Simulation summary

compound & space group & case & functional & remark & result & experiment \\
\hline
Sb2Se2Te & - & sheet & r²SCAN & - & hole mass (harmonic mean over directions) 0.668 m_e & - \\
Co2Cu2Al & Imm2 & -0.5% uniaxial strain along [100] & WC & - & calculated band gap 0.00 eV & - \\
Pb2Cd3S4Se & Imm2 & - & PET-OMat-S (machine-learned potential) & - & lowest optical phonon at the zone centre (negative if imaginary) -31.50 cm⁻¹ & - \\
SnGe3Si2N8 & Pm & - & SevenNet-l3i5 (machine-learned potential) & - & volume 12.6 Å³/atom & - \\
SnSi4 & R3m & +0.75% biaxial strain in the (0001) plane & GGA-PBE & doubtful: the gap is so narrow that the bands may be crossed or inverted & calculated band gap 0.11 eV & - \\
Ge3Si3P8 & C2 & - & GGA-PBEsol & - & energy of formation 0.10 eV/atom & - \\
La2YLuO6 & Pm & -3% axial strain in the [001] direction & MACE-MPA-0+D3(BJ) (machine-learned potential) & - & energy relative to the unstrained cell 4.354 meV/atom; uniaxial stress, positive in tension -3.268 GPa & - \\
PtAu & P-6m2 & under biaxial strain of +2.25% in the (0001) plane & revPBE & - & mean Fermi velocity 6.246 10⁵ m/s; mean in-plane stress, positive in tension 5.695 GPa & - \\
Al3B3N4As2 & P3m1 & at 3 GPa & r²SCAN+D3(BJ) & - & volume 12.1 Å³/atom & - \\
Ru4GeSi3 & R3 & -2.4% axial strain in the [0001] direction & HSE06@PBE & doubtful: the step to a band edge, which was taken from another method's bands, may not hold here & calculated smallest direct gap 0.395 eV & - \\
InAlSb2 & P-4m2 & under biaxial strain of -0.75% in the (001) plane & HSE & - & calculated band gap 1.40 eV & - \\
CuSbS2 & P3m1 & - & PET-OMat-S (machine-learned potential) & - & lowest optical phonon at the zone centre (negative if imaginary) 21.42 cm⁻¹ & - \\
RbSrLaTeO6 & F-43m & at 6 GPa & HSE06@PBE & - & calculated smallest direct gap 5.404 eV & - \\
wurtzite LiI & - & - & GGA-PBEsol & - & calculated smallest direct gap 4.309 eV & LiI (P63mc): optical gap 6.12 eV (film, exciton spectrum) \\
AlSb & F-43m & -1.6% uniaxial strain along [110] & LDA & - & calculated band gap 1.02 eV & unstrained AlSb (zincblende, F-43m): band gap 1.6 eV (0 K) \\
Y3Sc3InN7 & R3m & uniaxial strain ∥ [0001]: +3%, transverse dimensions constant & GGA-PBE & - & mean electron mass 0.32 m_e & - \\
CaYSbS & P4/mmm & - & WC & - & density of states within about 0.2 eV of the Fermi level 0.052 states/eV per atom & - \\
TiWO5 & Amm2 & under biaxial strain of -1.2% in the (001) plane & GGA-PBE & - & volume 13.1 Å³/atom & - \\
wurtzite SiGe & P63mc & - & AM05 & - & bulk modulus 80 GPa & - \\
Ga2AlSbAs2 & P3m1 & - & PBE0 & - & calculated band gap 1.18 eV & - \\
RuNiSi2 & P21 & -0.8% biaxial strain in the (100) plane & PET-OMat-S (machine-learned potential) & without LO-TO splitting & top optical phonon 435 cm-1 & - \\
L12 MnNi3 & Pm-3m & - & MACE-MPA-0 (machine-learned potential) & - & volume 11.4 Å³/atom & volume 11.60 Å³/atom (diffraction) \\
Pd5AuSn2 & Amm2 & - & PW91 & - & density of states within about 0.2 eV of the Fermi level 0.374 states/eV per atom & - \\
Sn2CGe & R3m & -1.5% biaxial strain in the (10-10) plane & GGA-PBE & - & lattice constant c 19.83 Å; density 5.941 g/cm³; mean distance to the nearest neighbour 2.335 Å; shortest distance from Ge to its first shell of neighbours 2.562 Å; longest distance from Ge to its first shell of neighbours 2.651 Å; strain normal to the (10-10) plane 1.224 % & - \\